Computed values

Crystal, Space group, System, Method, Remark, Result, expt.
LiAu2Sb2, I4/mmm, at 1.5 GPa, GGA-PBE, doubtful, lattice constant c 12.24 Å, -
monoclinic RuMn3O8, "Pm, monoclinic", -, MS2, not the ground state, magnetic moment 0.75 μB per atom, -
orthorhombic Cd2Hg3Se2Te3, "Imm2, orthorhombic", -, PET-OMat-S (machine-learned potential), -, volume 34.1 Å³ per atom, -
tetragonal FeGa2Te4, "P-42m, tetragonal", -, GGA-PBE, -, volume 31.1 Å³ per atom, -
GeSi3, Cm, +2% uniaxial strain along [001], PBE0, -, calculated smallest direct gap 1.639 eV, -
rhombohedral MgScAlO4, "R3m, rhombohedral", +1.6% [11-20] uniaxial strain, SevenNet-l3i5 (machine-learned potential), -, volume 11.1 Å³ per atom, -
orthorhombic silver nitrite, "Imm2, orthorhombic", "+2.4% uniaxial deformation along [100], cell otherwise fixed", r2SCAN+D3(BJ), without LO-TO splitting, highest zone-center phonon 1320 cm⁻¹, -
orthorhombic Zr2CN, "Pnma, orthorhombic", -, PET-MAD-S 1.6 (machine-learned potential), -, formation energy -1.42 eV per atom, -
rhombohedral Ni3Al4, "R-3m, rhombohedral", "[0001], [1-100] shear strain component = +6.75%", GGA-PBEsol, -, mean distance to the nearest neighbour 2.377 Å; shortest distance from Ni to its first shell of neighbours 2.366 Å; longest distance from Ni to its first shell of neighbours 2.740 Å, -
trigonal GaBP2, "P3m1, trigonal", -, r²SCAN, -, lattice constant a 3.506 Å; lattice constant c 5.920 Å; density 3.753 g/cm³; mean distance to the nearest neighbour 2.082 Å, -
tetragonal CdMgZn2Se4, "P-42m, tetragonal", (110) plane strained biaxially by +2.4%, SCAN, -, hole mass (harmonic mean over directions) 0.323 m_e, -
tetragonal PbTiO3, P4mm, +2.4% biaxial strain in the (001) plane, GGA-PBEsol, doubtful, lattice constant c 4.001 Å; density 7.988 g/cm³; longest distance from Pb to its first shell of neighbours 2.831 Å; strain normal to the (001) plane -4.522 %, "unstrained PbTiO3 (macedonite, tetragonal, P4mm): density = 7.82 g/cm³ (natural mineral); unstrained PbTiO3 (P4mm): a = 3.9, c = 4.151 Å (diffraction)"